PtCu4 in Immm was studied in PBE, where its calculated band gap equals 0.00 eV.
LaPb$_{3}$ in Pm$\bar{3}$m was studied in PBEsol, where its polycrystalline P-wave velocity equals 2.847 km s⁻¹, its polycrystalline transverse sound velocity equals 1.495 km s⁻¹ and its Debye temperature Θ$_{D}$ from the average sound velocity equals 162.1 K.
SnS$_{2}$ in I$\bar{4}$2d (+2.4% (001) biaxial strain) was studied in PBE (remark: without LO-TO splitting), where its maximum zone-center phonon frequency (no LO-TO splitting) equals 339 1/cm. In experiments on unstrained SnS2 (P-3m1), the highest zone-centre phonon is 339 cm⁻¹ (single crystal, room-temperature far-infrared reflectivity).
Within r2SCAN, NbW$_{2}$ in I4/mmm (-0.8% (001) biaxial strain) is found to have a mean density of states in a window of roughly ±0.2 eV centred on E$_{F}$ of 0.400 states/eV per atom.
Ba$_{5}$Cl$_{2}$Br$_{8}$ in P4/n was studied in PBE, where its formation energy equals -2.44 eV atom⁻¹.
Within HSE06@PBE, GeHf$_{2}$N$_{4}$ in Pm is found to have a calculated band gap of 2.55 eV.
Within CHGNet 0.3.0 (machine-learned potential), Pb$_{5}$C$_{4}$Ge in P3m1 (external pressure of 2 GPa) (remark: doubtful: it relaxed to a cell whose proportions differ from the given one's by over 8%) is found to have a cell volume per atom of 20.6 Å^3/atom.
Within HSE06, VNb2TaO8 in Cmmm is found to have a total magnetic moment per atom of 0.32 Bohr magnetons per atom.